Computed values

InMg<sub>2</sub>SbN<sub>4</sub> in #31, Ag incorporated on the Mg sublattice, 1/16 substitution
functional: DFT-HSE06
remark: doubtful: the cell isn't fully relaxed
theoretical maximum gap around the Fermi energy: 0.931 eV
theoretical occupied-unoccupied gap: 0.931 eV
total magnetic moment per cell: 1 μB
largest atomic spin magnetic moment: 0.321 μB

CuAu-ordered copper indium sulfide, P incorporated on the In sublattice, 1/8 substitution
functional: r²SCAN+rVV10
theoretical maximum gap around the Fermi energy: 0.647 eV
theoretical occupied-unoccupied gap: 0.647 eV
observed: undoped CuInS2 (chalcopyrite, I-42d): band gap = 1.53 eV

Ga4PAs2Sb in P-4m2
functional: MS-B86bl
theoretical maximum gap around the Fermi energy: 0.385 eV
theoretical occupied-unoccupied gap: 0.385 eV

GeCu<sub>2</sub>O<sub>4</sub> in #15
functional: BEEF-vdW
remark: doubtful
theoretical maximum gap around the Fermi energy: 0.599 eV

SrBiO3 in R3, neutral Sr vacancy (site 2 of 2), 30-atom cell
functional: DFT-HSE06
remark: doubtful: the moment doesn't fit the electron count, so bands are partly filled on this k-mesh
theoretical maximum gap around the Fermi energy: 1.146 eV
theoretical occupied-unoccupied gap: 0.000 eV
total magnetic moment per cell: 1 μB
largest atomic spin magnetic moment: 0.145 μB

AuRb<sub>4</sub>Br<sub>3</sub> in #65, neutral Rb self-interstitial, supercell of 32 atoms
functional: HISS
theoretical maximum gap around the Fermi energy: 3.507 eV
theoretical occupied-unoccupied gap: 0.207 eV
total magnetic moment per cell: 1 μB
largest atomic spin magnetic moment: 0.046 μB

B1 magnesia, Se incorporated on the Mg sublattice, 1/27 substitution
functional: DFT-r2SCAN
theoretical maximum gap around the Fermi energy: 1.832 eV
theoretical occupied-unoccupied gap: 1.333 eV
observed: undoped MgO (Fm-3m): band gap = 7.8 eV

Al4ZrTiO10 in Amm2, neutral Al vacancy (site 1 of 2), 48-atom cell
functional: TASK
remark: doubtful
theoretical maximum gap around the Fermi energy: 2.891 eV

Sn<sub>2</sub>ZrS<sub>2</sub>Se<sub>4</sub> in #156, Pb incorporated on the Sn sublattice (next to 3 S and 3 Se), 1/8 substitution
functional: HSE06+D3(BJ)
remark: doubtful
theoretical maximum gap around the Fermi energy: 0.511 eV

CeFe4B4 in P42/n
functional: DFT-HSE06
theoretical maximum gap around the Fermi energy: 0.658 eV
theoretical occupied-unoccupied gap: 0.658 eV

Cd<sub>5</sub>PbS<sub>2</sub>Se<sub>4</sub> in #8, neutral Cd monovacancy (site 2 of 5), supercell of 36 atoms
functional: DFT-HSE06
theoretical maximum gap around the Fermi energy: 1.813 eV
theoretical occupied-unoccupied gap: 1.813 eV

hexagonal gallium(II) telluride, Zr incorporated on the Ga sublattice, 1/16 substitution
functional: DFT-HSE06
theoretical maximum gap around the Fermi energy: 0.619 eV
theoretical occupied-unoccupied gap: 0.000 eV
observed: GaTe (P63/mmc): smallest direct gap = 1.45 eV (film, optical transmission)

Sc<sub>2</sub>BaO<sub>4</sub> in #141, Lu incorporated on the Sc sublattice, 1/8 substitution
functional: OFR2
theoretical maximum gap around the Fermi energy: 3.267 eV
theoretical occupied-unoccupied gap: 3.267 eV

Sn<sub>2</sub>Ge<sub>3</sub>SiN<sub>8</sub> in #44, neutral Si-on-Ge antisite defect (4-fold site), supercell of 28 atoms
functional: DFT-HSE06
theoretical maximum gap around the Fermi energy: 2.242 eV
theoretical occupied-unoccupied gap: 2.242 eV

ZnCu<sub>2</sub>GeS<sub>2</sub>Se<sub>2</sub> in #42, neutral Ar interstitial, supercell of 40 atoms
functional: DD-RSH-CAM
theoretical maximum gap around the Fermi energy: 1.608 eV
theoretical occupied-unoccupied gap: 1.608 eV
observed: ZnCu2GeS2Se2 (alloy, I-4): band gap = 1.69 eV (film, external quantum efficiency edge)

Zn<sub>2</sub>CdS<sub>3</sub> in #44, neutral Zn monovacancy, supercell of 30 atoms
functional: r²SCAN+D3(BJ)-ATM
remark: doubtful: the moment doesn't fit the electron count, so bands are partly filled on this k-mesh
theoretical maximum gap around the Fermi energy: 2.180 eV
theoretical occupied-unoccupied gap: 0.000 eV